HSE06 run on molybdenum disulfide, sheet, biaxially strained in plane by -1.6% finished: computed smallest direct gap = 2.559 eV
GFN1-xTB (tight binding) run on HfTi3O8 (Cmmm) finished: computed smallest direct gap = 1.478 eV
HSE06 run on Y3ScIn2N6 (Pmmm) finished: computed smallest direct gap = 1.383 eV
GFN1-xTB (tight binding) run on Ge3Si8C (Cm) finished: computed smallest direct gap = 0.329 eV
HSE06@PBE run on tin(II) bromide (Pnma), under biaxial strain of -1.2% in the (001) plane finished: computed smallest direct gap = 3.057 eV [measured: unstrained SnBr2 (Pnma): band gap 3.4 eV]
HSE06@PBE run on Li4CaB2O6 (Pnnm), under biaxial strain of +3% in the (100) plane finished: computed smallest direct gap = 6.202 eV
PBE0+D4 run on CsCu2Br3 (Cmcm), under biaxial strain of -1.2% in the (001) plane finished: computed smallest direct gap = 4.069 eV [measured: unstrained CsCu2Br3 (Cmcm): optical gap 3.89 eV (powder, photoluminescence excitation peak at room temperature)]
GGA-PBEsol run on BaCaTi2O6 (P4/mmm), +1.5% biaxial strain in the (001) plane finished: computed smallest direct gap = 2.031 eV
PBE0@PBE run on cubic rubidium selenide, under biaxial strain of +2.4% in the (110) plane finished: computed smallest direct gap = 3.477 eV
HSE03 run on B5NP2As2 (R3m) finished: computed smallest direct gap = 0.600 eV
HSE06 run on Zr2HfTiO8 (P1) finished: computed smallest direct gap = 4.629 eV
GW (G0W0 from PBEsol) run on B20 iron monosilicide, +2.4% strain along [001], no Poisson relaxation (remark: doubtful: the step to a band edge, which was taken from another method's bands, may not hold here) finished: computed smallest direct gap = 0.165 eV [measured: unstrained FeSi (cubic FeSi (B20), P213): smallest direct gap 0.07 eV (single crystal, 7 K, spectroscopic ellipsometry)]
GW (G0W0 from PBE) run on InAlO3 (P6_3/mmc), at 6 GPa finished: computed smallest direct gap = 4.439 eV
GLLB-SC run on GeSiO4 (Cmmm), +1% uniaxial strain along [100] finished: computed smallest direct gap = 5.463 eV
HSE06 run on high quartz (silica) finished: computed smallest direct gap = 7.624 eV [measured: SiO2 (P42/mnm): optical gap 8.75 eV (single crystal, 290 K, optical absorption threshold)]
r2SCAN+rVV10 run on HfZr2O6 (C2), +2.4% strain along [100], no Poisson relaxation finished: computed smallest direct gap = 4.955 eV
HSE06 run on TlO4Cl (F-43m), biaxially strained by +3% in the (001) plane, cell otherwise fixed finished: computed smallest direct gap = 6.165 eV
HSE06@PBE run on Ag5Cl3I2 (Immm) finished: computed smallest direct gap = 1.916 eV
vdW-DF-cx run on Y2GeSiO7 (Cm), +0.75% uniaxial strain parallel to [001] finished: computed smallest direct gap = 4.362 eV
RPBE run on MgZn2O3 (Cmc2_1), +3% shear, axes [010] and [100] finished: computed smallest direct gap = 1.747 eV [measured: MgZn2O3 (alloy, P63mc): band gap 3.99 eV (film, optical transmission)]
GLLB-SC run on double perovskite Cs2CuBiCl6 (Fm-3m) finished: computed smallest direct gap = 3.395 eV
B3LYP run on Cd3ZnTe2Se2 (Cmm2) finished: computed smallest direct gap = 1.901 eV
GLLB-SC run on Pb4SSe2Te (Pmm2) finished: computed smallest direct gap = 0.610 eV
GGA-PBEsol run on InScO3 (R3c), at 5 GPa finished: computed smallest direct gap = 2.969 eV